Calculated properties

Within LAK, Sn$_2$PtSe$_2$S$_4$ (Cm) is found to have a calculated E$_g$ of 1.41 eV.

A (110) slab of Co$_4$CuAl$_5$ (P4/mmm) (8.0 Å film) was studied in HSE, where its calculated E$_g$ equals 0.00 eV.

Within HSE, a (100) slab of BaMn$_2$Bi$_2$ (I4/mmm) (4.5 Å film) (remark: not the ground state) is found to have a calculated E$_g$ of 0.00 eV.

Within GW (G0W0 from PBE), a (001) slab of Gd2S3-type yttrium oxide (12.8 Å film) is found to have a calculated E$_g$ of 3.96 eV. In the lab, bulk Y2O3 (bixbyite, Ia-3) shows a band gap of 5.5 eV.

A (110) slab of NbRu$_3$Ge$_2$ (P4/mmm) (10.6 Å film) was studied in GGA-PBEsol, where its calculated E$_g$ equals 0.00 eV.

A (001) slab of HfRhSi (Pnma) (11.1 Å film) was studied in MS0, where its calculated E$_g$ equals 0.00 eV.

Within HSE06+D3(BJ), ordered PtSe$_{0.5}$S$_{1.5}$ (P$\bar{3}$m1) is found to have a calculated E$_g$ of 0.83 eV.

Within r2SCAN+SOC, ordered Ba$_{0.5}$Ca$_{0.5}$ (P4/nmm) is found to have a calculated E$_g$ of 0.00 eV.

Within GGA-PBEsol, a (110) slab of Ru$_3$Pt$_5$ (P4/mmm) (3.8 Å film) is found to have a calculated E$_g$ of 0.00 eV.

Within HISS, a (001) slab of Ta$_6$Mo$_5$Co (Immm) (13.5 Å film) is found to have a calculated E$_g$ of 0.00 eV.

Within HSE, Sr3RhIn3Sn2 (P-62m) is found to have a calculated E$_g$ of 0.00 eV.

Sc$_6$Zr$_2$O (C2/m) was studied in HSE, where its calculated E$_g$ equals 0.00 eV.

A sheet of HfTi2Te6 (P-31m) (2 layers) was studied in HISS, where its calculated E$_g$ equals 0.00 eV.

Within HSE, a (110) slab of Co$_2$PtNi$_2$ (I4/mmm) (7.3 Å film) is found to have a calculated E$_g$ of 0.00 eV.

Within mBJ, TaNb3N4O4 (Cm) is found to have a calculated E$_g$ of 2.45 eV.

Within HSE, a (100) slab of CaScPt$_2$Al (I$\bar{4}$m2) (6.2 Å film) is found to have a calculated E$_g$ of 0.00 eV.

A (100) slab of Sc$_5$Sb$_4$S (I4/mmm) (8.1 Å film) was studied in r2SCAN+D3(BJ)-ATM, where its calculated E$_g$ equals 0.00 eV.

MgTiNi$_2$Bi$_2$ (I$\bar{4}$2d) was studied in r2SCAN0, where its calculated E$_g$ equals 1.12 eV.

A (11$\bar{2}$0) slab of BaTlAs (P3m1) (9.2 Å film) was studied in DFT-LDA, where its calculated E$_g$ equals 0.69 eV.

A (100) slab of AuSnSb$_2$ (Cmmm) (11.8 Å film) was studied in PBEsol+D3, where its calculated E$_g$ equals 0.00 eV.

Sr$_2$PdAg (Fm$\bar{3}$m) was studied in HSE, where its calculated E$_g$ equals 0.00 eV.

Within HSE, a slab model of the (100) surface of CaCo$_2$P$_2$ (about 8 Å thick (on the ordered crystal's own axes), with Ba for the outermost Ca) is found to have a calculated E$_g$ of 0.00 eV.

Within HSEsol, TaPt$_2$ (I4/mmm) is found to have a calculated E$_g$ of 0.00 eV.

Within MS1, MgZn$_3$S$_3$Se (P3m1) is found to have a calculated E$_g$ of 2.15 eV.

The (100) surface of NiAuSn3 (P21/c) (13.1 Å film) was studied in HISS, where its calculated E$_g$ equals 0.00 eV.

Within rVV10, a nanosheet of HfVS$_2$Se$_2$ (C2/m) (1 layer) is found to have a calculated E$_g$ of 0.00 eV.

Within HSE12s, CuCdGaS3 (Cm) is found to have a calculated E$_g$ of 1.63 eV.

Within WC, the (001) surface of La3PAs2 (Immm) (12.9 Å film) is found to have a calculated E$_g$ of 0.00 eV.

InAlS$_3$ (C2/m) was studied in rVV10, where its calculated E$_g$ equals 1.08 eV.

Within GGA-PBEsol, a (010) slab of CuZnGaSe$_3$ (Cm) (5.9 Å film) is found to have a calculated E$_g$ of 0.81 eV.

A (100) slab of Ba$_2$O (P4/nmm) (12.6 Å film) was studied in HSE, where its calculated E$_g$ equals 0.00 eV.

Within PBE0, Rb$_4$Zn$_2$PbSn (Amm2) is found to have a calculated E$_g$ of 1.39 eV.